Calculated properties

(11-20) 10H-SiC surface (space group P3m1), SiC-terminated, with SiC beneath by r2SCAN => outer atoms move out from slab middle (Si) -0.23 Å, outer atoms move out from slab middle (C) -0.02 Å
(0 0 1) Zr7S12 surface (space group P-1), terminated by a half layer of Zr, with 6 S and 6 Zr beneath and, on the other side, terminated by a half layer of Zr, with 6 S beneath by r2SCAN => mean surface energy 0.41 J/m², mean tensile surface stress averaged over directions -0.4 N/m
Fe3Ga2 (space group R-3m), (10-11) surface, ending in Ga over Fe by r2SCAN => outer atoms move out from slab middle (Ga) -0.12 Å
V2W5 (space group C2/m), (112) surface, ending in V2W5 over V2W5 by r2SCAN => surface energy 3.4 J/m2
(1 0 1) YTi2Al4 surface (space group I4/mmm), terminated by 2 Al, with Ti beneath by r2SCAN => surface energy 1.6 J/m2
Sr2ZnBiP (space group P21/m), O on P's site by r2SCAN+rVV10 with HSE06 band edges => zero phonon line (electron capture at charge +1) 0.42 eV, relaxation energy (electron capture at charge +1) 0.26 eV, mean phonon energy (electron capture at charge +1) 9 meV, lower bound on the Huang Rhys factor (electron capture at charge +1) 30.0, classical barrier to nonradiative capture (electron capture at charge +1) 0.03 eV
LiInSe2 (space group Pna21), Se vacancy, site 4a at 0.08 0.63 0.38 by r2SCAN+rVV10 with HSE06 band edges => transition level above valence band (+2/0) 0.91 eV, transition level below conduction band (+2/0) 1.75 eV, transition level above valence band (0/-1) 2.47 eV, transition level below conduction band (0/-1) 0.19 eV, transition level above valence band (-1/-2) 2.65 eV, transition level below conduction band (-1/-2) 0.01 eV
LaTa3O9 (space group Pnma), native Ta interstitial (Ta_i), under the most favorable growth conditions for the defect by r2SCAN with HSE06 band edges (remark: further charges may be stable) => formation energy with Fermi level at valence band top (charge +5) -14.76 eV, formation energy with Fermi level at valence band top (charge +4) -11.86 eV, formation energy with Fermi level at valence band top (charge +3) -9.12 eV
Ga2SnTe (space group I-42d), (001) surface, ending in half a plane of Ga over SnTe, from the bulk band edges by HSE06 => electron affinity 3.8 eV
LaRh2ZnSi (space group P4/nmm), (100) surface, ending in LaRh2ZnSi over LaRh2ZnSi by r2SCAN => tensile surface stress averaged over directions 1.4 N/m
FePS (space group P2_1/c), F on the S site (F_S) by r2SCAN with HSE06 band edges => unpaired electrons (charge +1) 0.00, unpaired electrons (charge 0) 1
MgW0.5Mo0.5O4 (space group P2/c), random alloy by HSE06 => calculated band gap 4.2 eV
Tb3Cu3Sb4 (space group I-43d), Zr on the Tb site (Zr_Tb), under the most favorable growth conditions for the defect by r2SCAN with HSE06 band edges (remark: further charges may be stable) => formation energy with Fermi level at valence band top (charge +1) 0.18 eV, formation energy with Fermi level at valence band top (charge 0) 0.75 eV
Y3Au3Sb4 (space group I-43d), native Au interstitial (Au_i), under the most favorable growth conditions for the defect by r2SCAN with HSE06 band edges => formation energy with Fermi level in mid gap 0.46 eV
YVO4 (space group I41/amd) by r2SCAN => volume 13 Å³/atom; vs expt.: volume 13.28 Å³/atom (diffraction)
ZnBeSe2 (space group I-42d), Se-site vacancy (V_Se) by r2SCAN with HSE06 band edges (remark: further charges may be stable) => emission width at 300 K (electron capture at charge +2) 0.49 eV
ZrS3 (space group P2_1/m), S-site vacancy (V_S), 2e site, x = 0.03, y = 0.25, z = 0.83, in the growth limit that most favours the defect by r2SCAN+rVV10 with HSE06 band edges => formation energy with Fermi level at valence band top (charge 0) 0.24 eV
K2LiAlH6 (space group R-3m), Al-on-Li antisite (Al_Li) by DD-RSH-CAM (remark: further charges may be stable) => transition level above valence band (+2/0) 3.59 eV, transition level below conduction band (+2/0) 1.57 eV
AgSbBr4 (space group C2/c) by r2SCAN+rVV10 => exfoliation energy 14.5 meV/Å², exfoliation energy 56 meV/atom, layer ionisation energy 6.49 eV
(1 1 0) Y2Sc4Al3C3 surface (space group C2/c), Sc-terminated, with ScC beneath and, on the other side, Sc-terminated, with C and Y beneath by r2SCAN => mean surface energy 1.54 J/m², mean tensile surface stress averaged over directions 0.4 N/m
α-SrCN2 (space group Pnma), Ba on Sr's site by r2SCAN with HSE06 band edges => transition level above valence band (0/-2) 4.80 eV, transition level below conduction band (0/-2) 0.04 eV
SrV3O7 (space group Pnma) by r2SCAN+U => energy above hull 10 meV/atom, density 3.88 g/cm³
LaCuSe2 (space group P2_1/c), H interstitial defect (H_i) by r2SCAN with HSE06 band edges => transition level above valence band (+1/0) 0.61 eV, transition level below conduction band (+1/0) 1.12 eV, transition level above valence band (0/-1) 0.74 eV, transition level below conduction band (0/-1) 0.98 eV
hexagonal La2O3 (space group P-3m1), defect pair of Al on the La site and Zr on the La site (Al_La–Zr_La) by PBE0 => transition level above valence band (+1/-1) 5.06 eV